Computed values

According to HSE06, InB2N2Sb (space group P3m1) has an electronic density of states near the Fermi level (within about 0.2 eV) of 0.120 states/eV per atom.
At the r2SCAN level, IrAu5 (space group C2/m) shows a magnetic moment per atom of 0.12 Bohr magnetons per atom.
According to TM, Pd2AuSn (space group P4/mmm) has an electronic density of states near the Fermi level (within about 0.2 eV) of 0.609 states/eV per atom and a mean Fermi velocity ⟨v_F⟩ of 4.629 10⁵ m/s.
According to TPSS, hexagonal Cs2Zn2AsP (space group P-6m2, no. 187) has an E_form of -0.40 eV/atom.
At the MS2 level, hexagonal KBaBi (space group P-62m, no. 189) shows a cell volume per atom of 42.6 Å³ per atom.
At the LDA level, tetragonal YSe2 (space group P4/nmm, no. 129) shows an electronic density of states near the Fermi level (within about 0.2 eV) of 0.159 states/eV per atom.
According to r2SCAN-L, rhombohedral MoS2 (space group R-3m, no. 166) (remark: doubtful: it includes the strain energy of another functional's geometry) has an E_form of -0.71 eV/atom. In the lab, MoS2 (P63/mmc) shows a formation enthalpy of -0.954 eV/atom.
According to rev-vdW-DF2, monoclinic CrPTe3 (space group C2/m, no. 12) ((001) biaxial strain, ε = +1%) has an electronic density of states near the Fermi level (within about 0.2 eV) of 0.372 states/eV per atom, an electron spin polarization in an energy window around E_F of -4.08 %, a maximum atom-resolved spin moment of 2.818 μB, an energy relative to the unstrained structure of 1.605 meV per atom and a direction-averaged in-plane stress σ_ip (positive for tension) of 0.905 GPa.
According to HSE06, tetragonal GeHfO3 (space group P4mm, no. 99) has a mass per unit volume of 7.325 g/cm³ and a c lattice constant of 4.210 Å.
At the PBEsol level, cubic Mo2IrNiSi2 (space group F-43m, no. 216) (under 8 GPa pressure) shows a cell volume per atom of 14.7 Å³ per atom.
At the LAK level, tetragonal Ti2Zr2O (space group P4/mmm, no. 123) ((110) biaxial strain, ε = +0.8%) shows a cell volume per atom of 17.6 Å³ per atom.
According to r2SCAN+D3(BJ), monoclinic C2H3N (space group P21/c, no. 14) (under 1.5 GPa pressure) has a cell volume per atom of 8.8 Å³ per atom. Experiment gives C2H3N (P21/c) at ambient pressure a volume of 11.06 Å³/atom (201 K, diffraction).
At the r2SCAN level, monoclinic Ni3Si4 (space group C2/m, no. 12) ((010) biaxial strain, ε = +1.2%) shows a maximum distance from Ni to its first-shell neighbors of 2.515 Å and a perpendicular strain ε_⊥ along the (010) normal of -1.048 %.
At the rVV10 level, orthorhombic Ni2Se (space group Cmcm, no. 63) (+2% uniaxial deformation along [001]) shows a cell volume per atom of 16.1 Å³ per atom.
According to r2SCAN+D3(BJ), Au2GeSe3 (space group Cmc21) (-1.5% biaxial strain in the (100) plane) has a hole conductivity effective mass (directional harmonic mean) of 0.750 m0, an energy relative to the unstrained structure of 1.589 meV per atom and a direction-averaged in-plane stress σ_ip (positive for tension) of -0.653 GPa.
According to r2SCAN, BaSrCuAsO (space group Pm) (Pm order with 64% unlike pairs) has a cell volume per atom of 23.0 Å³ per atom.
According to optPBE-vdW, AuSbO2 (space group P63/mmc) has an E_form of -0.76 eV/atom.
At the LDA level, fluorite-type PbO2 shows an E_form of -1.09 eV/atom. In the lab, PbO2 (β, P42/mnm) shows a formation enthalpy of -66.12 kcal/mol (298 K).
According to HSE06, tetragonal Sc2Sb4O8BrCl (space group I4/mmm, no. 139) has a calculated bandgap energy of 1.78 eV.
According to r2SCAN, monoclinic Ag2YAsO4 (space group P2/m, no. 10) has an optical transition energy (median) of 4.657 eV.
At the r2SCAN level, tetragonal Co2AgCu (space group P4mm, no. 99) shows a magnetic moment per atom of 0.91 Bohr magnetons per atom.
According to PBE0, In4GaAs5 (space group I-4) has a calculated bandgap energy of 1.05 eV. In experiments on Ga0.2In0.8As (alloy, F-43m), the band gap is 0.51 eV (film, 300 K, direct, epitaxial single crystal on (100) GaAs, n = 1e17 to 1e18 cm-3, electroreflectance).
At the WC level, tetragonal Ta3Ir4Ag (space group P4/mmm, no. 123) (remark: doubtful: it includes the strain energy of another functional's geometry) shows an E_form of -0.34 eV/atom.
At the MACE-MPA-0 (machine-learned potential) level, Hf4C3Se (space group Cmmm) shows a Voigt–Reuss–Hill shear modulus of 120.0 GPa, an aggregate Young's modulus Y (VRH) of 304.5 GPa, an isotropic Poisson ratio (VRH) of 0.268, a polycrystalline P-wave velocity of 5.595 km/s, a shear sound speed (polycrystalline) of 3.149 km/s and a θ_D^el of 430.6 K.